Benchmark for Ag2TeO3 (P21/c)

Volume. Calculations give 15.31 Å³/atom with r2SCANh, 14.96 Å³/atom with HSEsol, 14.6 Å³/atom with PBEsol, 16.11 Å³/atom with HSE06, 15.02 Å³/atom with MACE-MPA-0+D3(BJ) (machine-learned potential), 15.29 Å³/atom with r2SCAN, 14.6 Å³/atom with HSE06+D3 and 14.69 Å³/atom with r2SCAN+rVV10. Experiment gives 15.13 Å³/atom (diffraction).